HSE06 gives a neutral In antisite on the Ga site (In_{Ga}) (site 1 of 3) in rhombohedral indium gallium arsenide (In₂Ga₃As₅) (space group R3m, no. 160) (30 atoms/cell) a calculated largest energy gap near the Fermi level of 0.402 eV and a calculated gap between the highest occupied and lowest unoccupied levels of 0.402 eV. As measured, Ga0.6In0.4As (alloy, F-43m) has a band gap of 0.9 eV (polycrystal, direct, n-type, extrapolated to 0 K, optical absorption).

LDA gives an As atom occupying a N lattice site (As_{N}) in cubic scandium indium nitride (ScIn₃N₄) (space group P-43m, no. 215) (sublattice concentration 1/16) a calculated largest energy gap near the Fermi level of 0.557 eV and a calculated gap between the highest occupied and lowest unoccupied levels of 0.557 eV.

PBEsol predicts that the neutral In vacancy (V_{In}) in rhombohedral indium gallium oxide (InGaO₃) (space group R32, no. 155) (40 atoms/cell) has a calculated largest energy gap near the Fermi level of 1.478 eV and a calculated gap between the highest occupied and lowest unoccupied levels of 0.035 eV. As measured, undoped InGaO3 (β-Ga2O3 type, C2/m) has a band gap of 3.3 eV (approximate).

PBEsol+D3(BJ) predicts that an atomically thin sheet of boron arsenide (BAs) has a calculated largest energy gap near the Fermi level of 0.741 eV and a calculated gap between the highest occupied and lowest unoccupied levels of 0.741 eV.

HSE06 gives trigonal CdZn₅S₃Se₃ (space group P3m1, no. 156) a calculated largest energy gap near the Fermi level of 1.896 eV and a calculated gap between the highest occupied and lowest unoccupied levels of 1.896 eV.

PBEsol predicts that Cd substituting for Ga in GaAl3O6 (space group R3) (1 in 4) has a calculated largest energy gap near the Fermi level of 3.814 eV and a calculated gap between the highest occupied and lowest unoccupied levels of 0.000 eV. In the lab, GaAl3O6 (alloy, R-3c) shows a band gap of 7.88 eV (film, XPS energy-loss onset).

PBE gives a neutral Ba vacancy in Ba2BiTaO6 (space group R-3) (40-atom cell) a calculated largest energy gap near the Fermi level of 2.874 eV and a calculated gap between the highest occupied and lowest unoccupied levels of 0.000 eV. Measurements on Ba2BiTaO6 (R-3) find a band gap of 3.2 eV (film, 40 nm, optical absorption).

PBE0@PBE gives a Cd atom occupying a Hg lattice site (Cd_{Hg}) in monoclinic mercury zinc telluride (Hg₂ZnTe₃) (space group C2, no. 5) (sublattice concentration 1/8) a calculated largest energy gap near the Fermi level of 1.713 eV and a calculated gap between the highest occupied and lowest unoccupied levels of 1.713 eV.